Calculations on VFeBC [Pnma] with GGA-PBE yield a volume of 8.3 Å3/atom. Calculations on TmFeBi3 [Pbcm] with GGA-PBE yield a volume of 25.6 Å3/atom. With SevenNet-l3i5 (machine-learned potential), we obtain for Ca1 O8 Sr3 [R3̄] a volume of 15.5 Å3/atom. With SevenNet-0 (machine-learned potential), we obtain for O3 V1 Y1 [P6₃/mmc] a volume of 13.2 Å3/atom. Experimentally, O3 V1 Y1 (Pnma) has a volume of 11.14 Å³/atom (diffraction).